Computed values

formula	space group	system	method	remark	result	measured
BaMo2F8	Immm	-	HISS	not the ground state	calculated widest gap near the Fermi level 4.771 eV; calculated gap between filled and empty levels 4.771 eV; largest spin moment on one atom 1.964 μB	-
MgCdZn2Se4	Pmm2	neutral Se monovacancy (next to 2 Cd and 2 Zn), 32-atom supercell	HSE06	-	calculated widest gap near the Fermi level 2.000 eV; calculated gap between filled and empty levels 2.000 eV	-
Li2YScSe4	P2/m	neutral Y antisite on the Li site (site 2 of 2), 32-atom supercell	PBEsol	-	calculated widest gap near the Fermi level 0.818 eV; calculated gap between filled and empty levels 0.000 eV	-
Ag2Cd4Tl2S7Cl	Cm	dopants far apart	LDA	-	calculated widest gap near the Fermi level 0.489 eV; calculated gap between filled and empty levels 0.000 eV	-
CsCdVCl6	P312	neutral Xe interstitial, 27-atom cell	B3PW91	doubtful	calculated widest gap near the Fermi level 3.071 eV	-
MoSn2O6	P4_2/mnm	S-for-O substitution (site 1 of 2), site fraction 1/24	HSE06	-	calculated widest gap near the Fermi level 1.366 eV; calculated gap between filled and empty levels 1.366 eV; net spin moment of the cell 8 μB; largest spin moment on one atom 1.300 μB	-
Pb5ZnS5Te	P1	neutral H interstitial, 24-atom supercell	MS0	-	calculated widest gap near the Fermi level 0.836 eV; calculated gap between filled and empty levels 0.000 eV	-
rhombohedral perovskite BiAlO3	-	Sb-for-Bi substitution, 25% Sb doping	TPSSh	-	calculated widest gap near the Fermi level 3.570 eV; calculated gap between filled and empty levels 3.570 eV	-
Sc2InN3	Pmmm	neutral Sc monovacancy (site 2 of 3), 48-atom supercell	DD-PBE0	-	calculated widest gap near the Fermi level 1.488 eV; calculated gap between filled and empty levels 0.000 eV; largest spin moment on one atom 0.373 μB	-
Na2CdSnBr6	R3	In-for-Sn substitution, site fraction 1/4	PBE0	doubtful	calculated widest gap near the Fermi level 1.510 eV	-
Pb4SSe3	Pmm2	-	DD-r2SCANH	-	calculated widest gap near the Fermi level 0.746 eV; calculated gap between filled and empty levels 0.746 eV	-
Zn2SnSi2O8	C2/m	-	HSE06	-	calculated widest gap near the Fermi level 3.551 eV; calculated gap between filled and empty levels 3.551 eV	-
potassium uranate	I4/mmm	neutral K monovacancy, 35-atom supercell	PBEsol	doubtful: the moment doesn't fit the electron count, so bands are partly filled on this k-mesh	calculated widest gap near the Fermi level 1.958 eV; calculated gap between filled and empty levels 0.000 eV	-
RbAuS2O8	P-1	neutral Au self-interstitial, 36-atom supercell	r2SCAN+D4	-	calculated widest gap near the Fermi level 2.342 eV; calculated gap between filled and empty levels 0.893 eV	-
MgHg4Te5	Cm	neutral Te monovacancy (site 2 of 5), 30-atom supercell	r2SCAN	-	calculated widest gap near the Fermi level 0.732 eV; calculated gap between filled and empty levels 0.732 eV	-
ZrMo2O8	C2/m	Ta substituting for Zr, 1 in 4	MS1	-	calculated widest gap near the Fermi level 3.067 eV; calculated gap between filled and empty levels 0.000 eV	-
Sc2ZnVO6	P1	F-for-O substitution (site 3 of 6), site fraction 1/18	HSE06	-	calculated widest gap near the Fermi level 2.242 eV; calculated gap between filled and empty levels 2.242 eV; net spin moment of the cell 4 μB; largest spin moment on one atom 1.608 μB	-
FeSi-type RuSi	P213	-	HSE06	-	calculated widest gap near the Fermi level 0.768 eV; calculated gap between filled and empty levels 0.768 eV	band gap 0.26 eV (electrical transport)
MgZn6Se7	R3m	-	r2SCAN0	-	calculated widest gap near the Fermi level 3.491 eV; calculated gap between filled and empty levels 3.491 eV	-
SrB2PtO6	R-3	Ge-for-B substitution, 7.14% Ge doping	HISS	doubtful: the run may have ended in a false, metastable or unconverged electronic or spin state	calculated widest gap near the Fermi level 4.004 eV; calculated gap between filled and empty levels 0.000 eV	-
In5SnSb3Te	P1	-	HSE06	-	calculated widest gap near the Fermi level 0.302 eV; calculated gap between filled and empty levels 0.302 eV	-
H6Cu3ZnO6Cl2	P-3m1	neutral Zn antisite on the Cu site, 36-atom supercell	HSE06	doubtful	calculated widest gap near the Fermi level 3.628 eV	-
In3AlAs4	Amm2	-	HSEsol	-	calculated widest gap near the Fermi level 0.763 eV; calculated gap between filled and empty levels 0.763 eV	-
cubic CaSiO3 perovskite	Pm-3m	Pd substituting for Si, 12.5% Pd	HSE06	-	calculated widest gap near the Fermi level 3.123 eV; calculated gap between filled and empty levels 2.998 eV	-
tribarium silicate	I4/mcm	-	rev-vdW-DF2	-	calculated widest gap near the Fermi level 3.549 eV; calculated gap between filled and empty levels 3.549 eV	-
KNaTa2O6	Amm2	neutral Na vacancy, 40-atom cell	r2SCAN+D3(BJ)-ATM	-	calculated widest gap near the Fermi level 2.796 eV; calculated gap between filled and empty levels 0.000 eV	-
MgAg2GeTe4	I-42m	-	HSE06	doubtful	calculated widest gap near the Fermi level 0.788 eV	-
SrPdF6	R-3	S-for-F substitution, site fraction 1/24	HSE06	-	calculated widest gap near the Fermi level 2.135 eV; calculated gap between filled and empty levels 2.135 eV; net spin moment of the cell 1 μB; largest spin moment on one atom 0.627 μB	-
Cs2Li2HfSe4	C222	-	HISS	-	calculated widest gap near the Fermi level 3.961 eV; calculated gap between filled and empty levels 3.961 eV	-
Al2BP3	Cm	neutral Al monovacancy (site 2 of 4), 72-atom supercell	PBEsol	-	calculated widest gap near the Fermi level 0.395 eV; calculated gap between filled and empty levels 0.000 eV	-
In2GaP3	Pmm2	Sb-for-P substitution (site 4 of 4), site fraction 1/12	DSH	-	calculated widest gap near the Fermi level 1.160 eV; calculated gap between filled and empty levels 1.160 eV	-
GeS2	Fdd2	Fe substituting for Ge (site 1 of 2), 1 in 12	ωB97X	-	calculated widest gap near the Fermi level 6.530 eV; calculated gap between filled and empty levels 6.530 eV; net spin moment of the cell 4 μB; largest spin moment on one atom 3.797 μB	undoped GeS2 (phase not stated): band gap 3.4 eV